Calculated properties

Task: estimate the mBJ result for tetragonal SnSiS₄ (space group I4̄, No. 82) (at the lattice parameters of SnGeS₄).
Answer: calculated lowest direct band-gap energy E_dir 3.011 eV

Task: estimate the GFN1-xTB (tight binding) result for monoclinic ScB₇N₈ (space group Cm, No. 8) (uniaxially strained by +3% along [010], zero transverse strain).
Answer: calculated lowest direct band-gap energy E_dir 0.575 eV

Q: What does PBE0 give for monoclinic Mg₂GeSiN₄ (space group Pc, No. 7) (+0.75% uniaxial deformation along [100])?
A: The calculated lowest direct band-gap energy E_dir is 6.000 eV.

Task: estimate the HSE result for tetragonal SrZrO₃ (space group I4/mcm, No. 140).
Answer: calculated lowest direct band-gap energy E_dir 5.370 eV

Task: estimate the HSE06@PBE result for monoclinic PbSi₂N₄ (space group Pm, No. 6) (at 10 GPa).
Answer: calculated lowest direct band-gap energy E_dir 1.838 eV

Task: estimate the HSE06@PBE result for SrGa2Se4 (space group Cccm) (+2.4% biaxial strain in the (010) plane).
Answer: calculated lowest direct band-gap energy E_dir 2.938 eV

Q: What does HSE give for orthorhombic TiSn₃O₈ (space group Immm, No. 71)?
A: The calculated lowest direct band-gap energy E_dir is 3.426 eV.

As measured, MgGeN2 (Pna21) has a band gap of 4.28 eV (film, optical transmittance).
Task: estimate the GGA-PBEsol result for trigonal MgGeN₂ (space group P3m1, No. 156) (at 2 GPa).
Answer: calculated lowest direct band-gap energy E_dir 0.258 eV

Task: estimate the LDA result for triclinic LiBiV₄O₁₂ (space group P1̄, No. 2) (at 5 GPa).
Answer: calculated lowest direct band-gap energy E_dir 1.328 eV

As measured, unstrained HfO2 (monoclinic, P21/c) has a smallest direct gap of 5.61 eV (powder, 300 K, diffuse reflectance).
Q: What does vdW-DF-cx give for monoclinic HfO₂ (-3% uniaxial deformation along [010])?
A: The calculated lowest direct band-gap energy E_dir is 4.119 eV.

Q: What does HSE give for rhombohedral TaVMo₂O₁₁ (space group R3m, No. 160) (at the lattice parameters of TaNbMo₂O₁₁)?
A: The calculated lowest direct band-gap energy E_dir is 2.420 eV.

Q: What does GGA-PBEsol give for tetragonal CaBaZr₂O₆ (space group P4/mmm, No. 123) (at the lattice parameters of CaPbZr₂O₆)?
A: The calculated lowest direct band-gap energy E_dir is 3.478 eV.